Simulation summary

1. Zr2PSeS (P2/m): DFT-r2SCAN (remark: doubtful: it includes the strain energy of another functional's geometry) ΔH$_{mix}$ relative to Zr$_{2}$PS$_{2}$ (R-3m) and Zr$_{2}$PSe$_{2}$ (R-3m) -0.138 meV/atom
2. HgP$_{2}$ (P6$_{3}$/mmc, hexagonal), at 8 GPa: vdW-DF (remark: doubtful: it relaxed to a cell whose proportions differ from the given one's by over 8%) DOS within ~0.2 eV of E$_{F}$ 0.219 states/eV per atom
3. MnSr$_{2}$O$_{2}$F$_{2}$ (I4/mmm, tetragonal), on the lattice of Sr2CuO2F2: MACE-MPA-0 (machine-learned potential) (remark: without LO-TO splitting) highest Γ-point phonon frequency 534 cm-1
4. Sc3In3YN7 (R3m): PET-OMAD-S (machine-learned potential) shear modulus (VRH average) 100.0 GPa, Hill Young's modulus E$_{H}$ 253.3 GPa, C11 344.1 GPa, C12 112.2 GPa, C13 94.41 GPa, C33 332.4 GPa
5. InGa$_{2}$Ca$_{2}$ (Immm, orthorhombic): HSEsol DOS within ~0.2 eV of E$_{F}$ 0.485 states/eV per atom
6. SeO$_{2}$ (P4$_{2}$/mbc, tetragonal), -3% biaxial strain in the (001) plane: rVV10 strain energy per atom 5.913 meV/atom, half-trace of the in-plane stress tensor (compression negative) -2.290 GPa
7. Au$_{2}$ZnSnTe$_{4}$ (I$\bar{4}$, No. 82), in the unit cell of Au$_{2}$ZnGeTe$_{4}$: DFT-HSE06 theoretical energy gap 0.2 eV
8. SnTi$_{2}$S$_{3}$Se$_{3}$ (P3m1, trigonal), on the lattice of Hf2SnS3Se3: rVV10 (remark: without LO-TO splitting) highest Γ-point phonon frequency 320 cm-1
9. Cu$_{6}$CdSi (P-6m2, hexagonal): PET-MAD-S 1.6 (machine-learned potential) cell volume per atom 13 Å3/atom
10. CuAuBa$_{2}$ (R3m, rhombohedral), -2.4% uniaxial strain along [1-100]: HSEsol DOS within ~0.2 eV of E$_{F}$ 0.525 states/eV per atom, mean Fermi speed 3.647 10⁵ m/s, strain energy per atom 2.622 meV/atom, uniaxial stress σ (positive in tension) -0.868 GPa
11. AlCuTi$_{2}$ (Pmmm, orthorhombic): PET-OMAD-S (machine-learned potential) (remark: without LO-TO splitting) highest Γ-point phonon frequency 332 cm-1
12. VHf$_{2}$S$_{3}$Te$_{3}$ (P3m1, trigonal): r2SCAN+rVV10 heat of formation -1.2 eV per atom
13. Ru$_{2}$MoHf$_{3}$ (P4/mmm, tetragonal): MACE-MPA-0 (machine-learned potential) shear modulus (VRH average) 80.62 GPa, Hill Young's modulus E$_{H}$ 211.7 GPa, C11 348.7 GPa, C12 123.7 GPa, C13 107.0 GPa, C33 326.9 GPa
14. delta-GaSe, -2% uniaxial strain along [1-100]: r2SCAN+D3(BJ) (remark: without LO-TO splitting) highest Γ-point phonon frequency 313 cm-1; vs expt.: unstrained GaSe (hexagonal layered, epsilon or beta polytype, P-6m2): highest zone-centre phonon = 308.5 cm⁻¹ (single crystal, Raman scattering)
15. MgCdTeS (Pm), +5.4% shear strain between [001] and [010]: DFT-r2SCAN lowest optical phonon frequency at Γ (imaginary shown as negative) 26.05 cm-1
16. Cd$_{7}$S$_{2}$Te$_{5}$ (R3m, rhombohedral): PET-MAD-S 1.6 (machine-learned potential) lowest optical phonon frequency at Γ (imaginary shown as negative) 16.15 cm-1, κ$_{l}$,avg (300 K) 2.751 W/(m K), basal-plane (⊥ c) lattice thermal conductivity at room temperature 2.739 W/(m K), phonon thermal conductivity along the c-axis at room temperature 2.775 W/(m K), average lattice thermal conductivity of the isotopically pure crystal at room temperature 2.782 W/(m K)
17. AlNb$_{3}$CN (P-3m1, trigonal): r2SCAN+SOC cell volume per atom 13 Å3/atom
18. ordered Mg$_{0.5}$Zn$_{0.5}$S$_{0.75}$Te$_{0.25}$ (Amm2, orthorhombic), at 1 GPa: PET-OMat-S (machine-learned potential) cell volume per atom 24 Å3/atom
19. SrCaAl (P4/nmm): HSEsol cell volume per atom 35 Å3/atom
20. Ni$_{4}$LaSr (F-43m, cubic): DFT-r2SCAN ρ$_{calc}$ 7.815 g cm⁻³, mean nearest-neighbor separation 2.733 Å, lattice parameter along the a axis 7.319 Å, average of the 16 shortest interatomic distances from the Sr site 3.068 Å
21. SrHOI (P63mc), at 3 GPa: optB88-vdW theoretical direct band gap 3.765 eV
22. In$_{6}$Te$_{3}$Se$_{2}$S (P1, triclinic): vdW-DF3-opt2 cell volume per atom 29 Å3/atom
23. LiNaTe (Pnma, orthorhombic): DFT-PBEsol lowest optical phonon frequency at Γ (imaginary shown as negative) 53.30 cm-1, relative permittivity ε$_{r}$ (electronic contribution, averaged over directions) 5.461, polarization-averaged long-wavelength refractive index 2.337
24. In$_{2}$MgSe$_{4}$ (I-42m, tetragonal), +1.6% biaxial strain in the (110) plane: rev-vdW-DF2 theoretical direct band gap 0.902 eV
25. ordered CdS$_{0.25}$Se$_{0.75}$ (Pm, monoclinic), +0.8% biaxial strain in the (001) plane: GW (G₀W₀@HSE06) theoretical energy gap 1.7 eV
26. NiFe$_{2}$Mn (I4/mmm, tetragonal), -1% biaxial strain in the (001) plane: MEAM (force field) (remark: without LO-TO splitting) highest Γ-point phonon frequency 261 cm-1
27. ordered WGe$_{0.5}$Si$_{1.5}$ (P4/mmm, tetragonal): BEEF-vdW DOS within ~0.4 eV of E$_{F}$ 0.180 states/eV per atom
28. Mo$_{4}$SiC$_{2}$P (P-6m2, hexagonal): SCAN theoretical energy gap 0.0 eV
29. Nb$_{2}$TaLiO$_{8}$ (Cm, monoclinic): DFT-r2SCAN heat of formation -2.8 eV per atom
30. NiAlRu$_{2}$ (Pmm2, orthorhombic): MACE-MPA-0 (machine-learned potential) cell volume per atom 13 Å3/atom
31. ScSbGa$_{2}$O$_{6}$ (Pcc2, orthorhombic): MACE-MPA-0+D3(BJ) (machine-learned potential) (remark: doubtful: the cell and its end members may not have kept one structure) ΔH$_{mix}$ relative to ScGaO$_{3}$ (Pcca) and SbGaO$_{3}$ (Pcca) 27.29 meV/atom
32. VFeCoSn (F-43m): DFT-PBEsol bulk modulus K 205 GPa